{"compound": "AlGa3Sb4", "space_group": "Cm", "method": "HSE06@PBE", "computed band gap [eV]": 0.70}
{"compound": "Ga2InP2As", "space_group": "P3m1", "system": "at 4 GPa", "method": "GGA-PBEsol", "computed band gap [eV]": 0.43}
{"compound": "Mo2Co", "space_group": "Fmmm", "method": "vdW-DF-cx", "computed band gap [eV]": 0.00}
{"compound": "CrCuS2", "space_group": "P-3m1", "method": "HSE", "computed band gap [eV]": 1.20, "experimental value": "CrCuS2 (R3m): band gap 0.83 eV (nanostructure, UV-vis-NIR absorption)"}
{"compound": "SnGeS2", "space_group": "Cmc2_1", "method": "DFT-LDA", "computed band gap [eV]": 0.71}
{"compound": "Sr2LaTaO6", "space_group": "Pmm2", "method": "GGA-PBE", "computed band gap [eV]": 2.51}
{"compound": "SiGe", "space_group": "P3m1", "method": "HSE", "computed band gap [eV]": 1.03, "experimental value": "Si0.5Ge0.5 (alloy, amorphous): optical gap 1.43 eV (film, hydrogenated a-Si,Ge:H, about 50 at.% Ge, magnetron sputtered, Tauc plot)"}
{"compound": "GaInNa2", "space_group": "F-43m", "method": "GGA-PBE", "computed band gap [eV]": 0.00}
{"compound": "SnSi7C8", "space_group": "P3m1", "system": "-0.8% biaxial strain in the (0001) plane", "method": "r²SCAN", "computed band gap [eV]": 1.07}
{"compound": "YLaO3", "space_group": "P3m1", "system": "+2.25% (10-10) biaxial strain, out-of-plane dimension fixed", "method": "HSE06@PBE", "computed band gap [eV]": 5.78}
{"compound": "HgZn2Te3", "space_group": "P3m1", "method": "GGA-PBEsol", "computed band gap [eV]": 0.22}
{"compound": "GaTe", "system": "2D sheet", "method": "HSE06@PBE", "computed band gap [eV]": 2.19}
{"compound": "Al2GaN3", "space_group": "Cmc2_1", "method": "HSE06@PBE", "computed band gap [eV]": 4.69, "experimental value": "Al2GaN3 (alloy, P63mc): band gap 4.87 eV (film, optical transmittance and reflectance)"}
{"compound": "Mg3SeTe2", "space_group": "P3m1", "system": "biaxial ε_∥ = +0.5%, (0001) plane", "method": "HSE06@PBE", "computed band gap [eV]": 2.68}
{"compound": "chalcopyrite GaAgSe2", "system": "+1.6% [100] uniaxial strain", "method": "PBE0@PBE", "computed band gap [eV]": 1.90, "experimental value": "unstrained GaAgSe2 (I-42d): band gap 1.8 eV (powder, optical band gap)"}
{"compound": "Cd4Zn2S5Te", "space_group": "P3m1", "system": "at 1 GPa", "method": "PBE0+D4", "computed band gap [eV]": 1.80}
{"compound": "Ta4TeSe7", "space_group": "P3m1", "method": "GGA-PBEsol", "computed band gap [eV]": 0.00}
{"compound": "Cs5RbBr6", "space_group": "P-3m1", "system": "on the lattice of Cs5RbCl6", "method": "PBE+D3(BJ)", "computed band gap [eV]": 4.79}
{"compound": "ZrTi2PbS6", "space_group": "P4/mmm", "method": "GGA-PBEsol", "computed band gap [eV]": 0.00}
{"compound": "TiSiO4", "space_group": "P2", "system": "-3.6% [010] uniaxial strain, lateral dimensions fixed", "method": "HSE", "computed band gap [eV]": 5.36}
{"compound": "Sc2Cl3Br3", "space_group": "R3", "method": "r2SCAN+D3(BJ)", "computed band gap [eV]": 3.45}
{"compound": "Nb2SrC2", "space_group": "P2/m", "system": "biaxial ε_∥ = +1%, (010) plane", "method": "TPSS", "computed band gap [eV]": 0.00}
{"compound": "TiHfPb2O6", "space_group": "P4mm", "method": "HSEsol", "computed band gap [eV]": 2.98}
{"compound": "In4Se3S", "space_group": "P3m1", "system": "-1% [1-100] uniaxial strain", "method": "HSE06@PBE", "computed band gap [eV]": 1.09}
{"compound": "GeSi4C5", "space_group": "R3m", "method": "GGA-PBE", "computed band gap [eV]": 1.56}
{"compound": "Ga2TeS", "space_group": "Ima2", "system": "+1.5% biaxial strain in the (001) plane", "method": "HSE06@PBE", "computed band gap [eV]": 0.61}
{"compound": "wurtzite CdTe", "space_group": "P63mc", "method": "HSE", "computed band gap [eV]": 1.30, "experimental value": "CdTe (P63mc): band gap 1.47 eV (film, UV-Vis absorption)"}
{"compound": "ReHfS2Se2", "space_group": "P3m1", "system": "in the unit cell of MoReS2Se2", "method": "rev-vdW-DF2", "computed band gap [eV]": 0.00}
{"compound": "HfNiO3", "space_group": "R-3", "method": "r²SCAN", "computed band gap [eV]": 2.80}
{"compound": "Sn3GeO8", "space_group": "P2", "method": "HSE06@PBE", "computed band gap [eV]": 3.02}
{"compound": "Ge2SSe", "space_group": "P2_1/m", "system": "biaxial ε_∥ = +2.4%, (001) plane", "method": "rev-vdW-DF2", "computed band gap [eV]": 1.05, "experimental value": "unstrained Ge2SSe (alloy, Pnma): band gap 1.38 eV (polarised absorption and photoreflectance)"}
{"compound": "SrCaGaTaO6", "space_group": "I-4", "method": "WC", "computed band gap [eV]": 4.19}